Computed values

Formula; Space group; System; Theory; Remark; Result; experiment
copper indium gallium oxide (Cu2InGaO4); P2/m, no. 10; -2% uniaxial strain along [100]; LDA; -; calculated smallest direct gap 0.783 eV; -
LiCuO; Cmme; -; PBE; -; formation energy -1.09 eV per atom; LiCuO (I4/mmm): formation enthalpy -391.9 kJ/mol (powder, 298 K, oxide melt drop solution calorimetry)
Cd2SnGeO6; R3; -1% biaxial strain in the (0001) plane; PBE+D3+SOC; -; hole mass (harmonic mean over directions) 1.911 m_e; -
Co-Ag-Al compound CoAg2Al5; P-3m1, no. 164; +0.8% uniaxial strain along [0001]; PET-OMat-S (machine-learned potential); -; volume 15.7 Å³ per atom; -
zirconium rhenium sulfide (ZrReS4); P-6m2, no. 187; -0.5% biaxial strain in the (0001) plane; PBE+D3(BJ); -; "lattice constant a 3.362 Å; lattice constant c 11.77 Å; density 5.848 g/cm³; mean distance to the nearest neighbour 2.472 Å; shortest distance from Zr to its first shell of neighbours 2.531 Å; longest distance from Zr to its first shell of neighbours 2.531 Å"; -
Mg4As2Se; P-6m2, no. 187; -; PBEsol; -; hole mass (harmonic mean over directions) 0.476 m_e; -
barium strontium hafnium oxide (BaSrHf2O6); P4/mmm, no. 123; +4.5% shear strain between [110] and [001]; PBE; -; calculated band gap 3.44 eV; -
Ru5Ni; P-3m1; -; SevenNet-l3i5 (machine-learned potential); -; formation energy 0.08 eV per atom; -
tantalum vanadium oxide (TaVO5); I4mm, no. 107; at 4 GPa; PBE; -; volume 16.7 Å³ per atom; TaVO5 (Pnma) at ambient pressure: volume 16.19 Å³/atom (diffraction)
SnGe; F-43m; -; GFN1-xTB (tight binding); without LO-TO splitting; highest zone-center phonon frequency 229 cm⁻¹; -
B2 NiAl; Pm-3m; +1.5% biaxial strain in the (001) plane; revPBE; doubtful; energy relative to the unstrained cell 2.170 meV/atom; -
tin disulfide; -; 2D sheet, +0.75% biaxial strain in its plane; PBE; -; lowest optical phonon at the zone centre (negative if imaginary) 186.1 cm⁻¹; -
Ba2RuNbO6; P4/mmm; +1.5% biaxial strain in the (110) plane; LDA; -; net magnetic moment 0.06 μB per atom; -
La-Sc-Ta compound La2ScTa; Pmm2, no. 25; -; LDA; -; volume 24.5 Å³ per atom; -
Ni2OTe; P3m1, no. 156; on the lattice of Mn2OTe; PBE; -; net magnetic moment 0.45 μB per atom; -
GaAlO3; R3c; -0.5% uniaxial strain along [1-100]; HSE06; -; calculated band gap 5.80 eV; GaAlO3 (alloy, R-3c): band gap 6.45 eV (film, XPS energy-loss onset)
gallium aluminum phosphide (GaAl6P7); R3m, no. 160; +1% uniaxial strain along [1-100]; revPBE; -; "energy relative to the unstrained cell 0.861 meV/atom; uniaxial stress, positive in tension 1.261 GPa"; -
h-boron nitride; P63/mmc, no. 194; +1.5% biaxial strain in the (0001) plane; HSE06@PBE; -; calculated smallest direct gap 4.717 eV; BN (hexagonal layered, P63/mmc): smallest direct gap 6.36 eV (film, 300 K, photocurrent excitation spectroscopy)
strontium silver silicide (SrAg2Si2); I4/mmm, no. 139; -; LDA; -; volume 19.1 Å³ per atom; volume 20.11 Å³/atom (diffraction)
Co-Pd-In-Sn compound Co3Pd3In2Sn2; Pmm2, no. 25; on the lattice of Co3Pd3In2Bi2; PBE+rVV10L; -; "density of states within about 0.2 eV of the Fermi level 0.902 states/eV per atom; spin polarisation near the Fermi level -38.44 %; largest spin moment on one atom 1.324 μB"; -
PbSi2C3; Imm2, no. 44; -; WC; -; hole mass (harmonic mean over directions) 0.829 m_e; -
Ge9Si; R3m; -; MACE-MPA-0 (machine-learned potential); -; bulk modulus 75 GPa; -
lead lanthanum niobium oxide (Pb2LaNbO6); Pmm2, no. 25; -; MACE-MPA-0 (machine-learned potential); without LO-TO splitting; highest zone-center phonon frequency 826 cm⁻¹; -
ScBi2FeO6; R3; -0.5% biaxial strain in the (0001) plane; PET-OMat-S (machine-learned potential); -; volume 13.4 Å³ per atom; -